wurtzite AlSb [P63mc] by PET-MAD-S 1.6 (machine-learned potential) → volume 29.5 A^3/atom; vs experiment: AlSb (F-43m): volume = 28.86 Å³/atom (diffraction)
ZnGaAlS2O2 [C2] by HISS → volume 16.3 A^3/atom
intermetallic ScAu4 [I4/m], uniaxial strain ε = +1.6% along [110] by PBEsol → volume 17.3 A^3/atom
LaPbO2Cl [I4mm] by SevenNet-l3i5 (machine-learned potential) → volume 22.4 A^3/atom
magnesium yttrium zirconium nitride MgY2ZrN4 [I-42m] by r²SCAN+D3(BJ)-ATM → volume 16.2 A^3/atom
Zn2HgAsI3 [Pm], (010) biaxial strain, ε = +0.8% by PBEsol → volume 33.9 A^3/atom
PNO2F6 [C2/m], at 2 GPa by rVV10 → volume 11.0 A^3/atom
zinc-blende ZnS, (110) biaxial strain, ε = +1.6% by HSE06 → volume 20.3 A^3/atom; vs experiment: unstrained ZnS (F-43m): volume = 19.84 Å³/atom (diffraction)
W3Ta2Mo7 [Immm] by PBEsol → volume 15.7 A^3/atom
tungsten(IV) oxide [I4/mmm] by rVV10 → volume 10.3 A^3/atom; vs experiment: WO2 (P21/c): volume = 11.09 Å³/atom (diffraction)
TiSiC2 [P3m1], at 9 GPa by WC → volume 11.0 A^3/atom
barium strontium zirconium oxide Ba2Sr4ZrO8 [I4/mmm] by r²SCAN+D3(BJ) → volume 18.5 A^3/atom
Al2PSb [P3m1], uniaxial strain ε = +3% along [11-20] by PET-OMat-S (machine-learned potential) → volume 25.6 A^3/atom
cubic spinel In5AgS8 [F-43m] by PBEsol → volume 22.6 A^3/atom
auric fluoride [R-3m] by LDA → volume 17.5 A^3/atom
magnesium metastannate [Amm2] by rigid-ion Morse (force field) (remark: doubtful: it relaxed to a cell whose proportions differ from the given one's by over 8%) → volume 16.8 A^3/atom
rhodium aluminide [P4mm] by r2SCAN → volume 13.6 A^3/atom
Li2GeN2 [I4/mmm] by PBEsol → volume 14.3 A^3/atom
Au3VS3Se [R3m] by r2SCAN → volume 25.4 A^3/atom
Ba4N2FBr [R-3m] by PET-MAD-S 1.6 (machine-learned potential) → volume 26.2 A^3/atom
indium aluminum arsenide InAl5As6 [C222] by PBEsol → volume 23.6 A^3/atom
Ba4SbICl4 [Cm] by PBEsol → volume 37.1 A^3/atom
Ag2In2Se3S [Pm] by HSE06 → volume 27.8 A^3/atom
intermetallic Ba2CoSn [R3m] by vdW-DF-cx (remark: doubtful) → volume 35.6 A^3/atom